First-principles data

DFT (r2SCAN) run on orthorhombic InAl2PAs2 (Immm) finished: volume = 19.0 Å³ per atom
rMS-RPBEl run on wurtzite GaN, under uniaxial strain of +2.4% in the [11-20] direction, other dimensions fixed finished: calculated smallest direct gap = 1.700 eV; vs measured: unstrained GaN (wurtzite, P63mc): band gap 3.39 eV (298 K)
WC run on orthorhombic SnSi5 (Imm2), -4.5% axial strain in the [001] direction finished: calculated band gap = 0.00 eV
hybrid DFT (HSE06) run on orthorhombic AuNCO (Cmcm) finished: calculated band gap = 2.17 eV
DFT (PBEsol) run on tetragonal TiSnS4 (I-4) finished: hole mass (harmonic mean over directions) = 0.778 m_e, shear modulus (Hill average) = 9.78 GPa, Young's modulus (Hill average) = 24.05 GPa, elastic constant C11 = 22.39 GPa, elastic constant C12 = 3.84 GPa
RS-DDH+SOC run on Ruddlesden-Popper Ba2ZrO4 (I4/mmm), -4.5% biaxial strain parallel to (001), zero out-of-plane strain finished: calculated smallest direct gap = 5.508 eV
DFT (PBEsol) run on rhombohedral ordered K0.8Li0.2I (R-3m) finished: volume = 39.2 Å³ per atom
GLLB-SC run on cubic AlN (F-43m), external pressure of 16 GPa finished: calculated band gap = 6.03 eV; vs measured: AlN (zinc blende, F-43m) at ambient pressure: band gap 5.34 eV (indirect)
PET-OMat-S (machine-learned potential) run on monoclinic La6AsP3Se2 (C2), under biaxial strain of +1.6% in the (100) plane finished: energy relative to the unstrained cell = 4.457 meV/atom, mean in-plane stress, positive in tension = 1.569 GPa
r2SCAN-L run on cubic NiGaP (F-43m) finished: density of states within about 0.2 eV of the Fermi level = 0.303 states/eV per atom, mean Fermi velocity = 5.989 10⁵ m/s
DFT (PBEsol) run on monoclinic In2Ga5N4As3 (Cm) finished: volume = 16.6 Å³ per atom
MEAM (force field) run on hexagonal Ti3Al (P63/mmc) finished: volume = 17.0 Å³ per atom; vs measured: volume 16.72 Å³/atom (300 K, diffraction)
evGW0@r2SCAN run on AgZnAsS4 (I-4) finished: calculated smallest direct gap = 3.187 eV
DFT (r2SCAN) run on monoclinic KNaTl2Br4 (P2/m) (remark: without LO-TO splitting) finished: highest zone-center phonon = 143 cm⁻¹
DFT (PBEsol) run on monoclinic Zn3Al (C2/m), +2% biaxial strain parallel to (010), zero out-of-plane strain (remark: doubtful) finished: energy relative to the unstrained cell = 7.535 meV/atom
DFT (r2SCAN) run on monoclinic TiNb3B4 (Cm) finished: density of states within about 0.2 eV of the Fermi level = 0.268 states/eV per atom
r2SCAN+SOC run on orthorhombic TiWGe2Si2 (F222) finished: density of states within about 0.2 eV of the Fermi level = 0.336 states/eV per atom
DFT (r2SCAN) run on TlMgGaI2Br4 (C2) finished: volume = 34.6 Å³ per atom
TASK run on rhombohedral ScI3 (R-3), under biaxial strain of -1.5% in the (0001) plane finished: calculated band gap = 2.78 eV
hybrid DFT (HSE06) run on monoclinic LaAlSeS (Pm), +1.6% biaxial strain parallel to (001), zero out-of-plane strain finished: mean distance to the nearest neighbour = 2.605 Å, shortest distance from La to its first shell of neighbours = 3.081 Å, longest distance from La to its first shell of neighbours = 3.208 Å
MS1 run on orthorhombic Au3Cu5 (Cmmm) finished: volume = 13.4 Å³ per atom
PET-OMat-S (machine-learned potential) run on YZr2N3 (P-3m1) finished: volume = 12.8 Å³ per atom
SevenNet-l3i5 (machine-learned potential) run on orthorhombic AsNbO4 (Cmc21) (remark: without LO-TO splitting) finished: highest zone-center phonon = 842 cm⁻¹
PET-OMAD-S (machine-learned potential) run on orthorhombic TiSiO4 (Cmmm), external pressure of 15 GPa finished: mean lattice thermal conductivity at 300 K = 40.16 W/(m K), mean lattice thermal conductivity at 300 K with a single isotope of each element = 40.71 W/(m K)